First-principles data

Task: estimate the hybrid DFT (HSE06) result for orthorhombic MnKFrF5 [Pmmm] (+5.4% [001]/[100] shear strain) (remark: doubtful).
Answer: direction-averaged hole mass m_h (harmonic mean) 2.596 m₀

Q: What does evGW0@r2SCAN give for orthorhombic AuCs2As [Cmcm] (fixed Cs2AuSb cell)?
A: The computed E_g is 1.42 eV.

Task: estimate the DFT (r2SCAN) result for monoclinic In2Co2Pd3 [C2/m] (biaxially strained by -1.5% in the (100) plane).
Answer: electronic DOS in a window of about ±0.2 eV centered on the Fermi energy 0.504 states/eV per atom, spin polarization around the Fermi energy -35.10 % and largest on-site spin moment 1.891 Bohr magnetons

Task: estimate the PET-OMat-S (machine-learned potential) result for trigonal Mo3W2Nb4 [P-3m1].
Answer: lowest ω_opt(Γ) (< 0 if imaginary) 106.8 1/cm

Q: What does r2SCAN+D3(BJ) give for Sn6H16O4P2 [P-1]?
A: The atomic volume is 15.2 Å³ per atom.

Task: estimate the SOGGA result for cubic SnPb7Se8 [Fm-3m] (fixed Pb7SnS8 cell).
Answer: bulk modulus 85 GPa

Task: estimate the rVV10 result for monoclinic C6H2Cl4 [P2_1/c].
Answer: computed E_g 3.33 eV

Q: What does DFT-PBEsol give for CsCuSe [Cmcm] (remark: without LO-TO splitting)?
A: The maximum zone-center phonon frequency (no LO-TO splitting) is 339 1/cm.

Task: estimate the DFT (r2SCAN) result for orthorhombic Ru2CrY2 [Immm].
Answer: electronic DOS in a window of about ±0.2 eV centered on the Fermi energy 0.831 states/eV per atom, Hill shear modulus 36.58 GPa, Young's modulus E in the Hill approximation 100.2 GPa, Hill-averaged Poisson ratio 0.370, polycrystalline longitudinal sound velocity 4.888 km/s and polycrystalline transverse sound velocity 2.220 km/s

Task: estimate the DFT-PBEsol result for MgHf2N [R3m].
Answer: electronic DOS in a window of about ±0.2 eV centered on the Fermi energy 0.611 states/eV per atom, mean Fermi speed 3.519 10⁵ m/s and energy relative to the R-3m phase 7.09 meV/atom

Q: What does DFT-PBEsol give for orthorhombic HfAg2Cs2Se4 [C222]?
A: The lowest ω_opt(Γ) (< 0 if imaginary) is 31.96 1/cm, the average high-frequency dielectric constant is 5.341 and the long-wavelength refractive index n_∞ averaged over polarisation directions is 2.311.

Q: What does DFT (r2SCAN) give for cubic AlAg [Pm-3m]?
A: The atomic volume is 16.4 Å³ per atom.
When AlAg (R-3m) is measured, the volume is 17.18 Å³/atom (diffraction).

Q: What does DFT-PBEsol give for tetragonal AuRhFe [P4/nmm]?
A: The atomic volume is 14.1 Å³ per atom.

Q: What does MACE-MPA-0 (machine-learned potential) give for orthorhombic Cu4NdLa2Mg4 [Immm] (remark: doubtful: it relaxed to a cell whose proportions differ from the given one's by over 8%)?
A: The bulk modulus is 46 GPa.

Task: estimate the DFT-PBEsol result for tetragonal magnesium boronitride (Mg3BN3) [P4/mmm] (biaxially strained by +2% in the (001) plane).
Answer: atomic volume 11.0 Å³ per atom
In the lab, unstrained Mg3BN3 (P63/mmc) shows a volume of 12.46 Å³/atom (diffraction).

Task: estimate the DFT-PBEsol result for tetragonal PtLaAs [I4_1md].
Answer: single-crystal elastic constant C33 215.9 GPa, single-crystal elastic constant C44 35.50 GPa, Hill-averaged Poisson ratio 0.344, polycrystalline longitudinal sound velocity 4.109 km/s, polycrystalline transverse sound velocity 2.003 km/s and θ_D from the mean sound velocity 238.8 K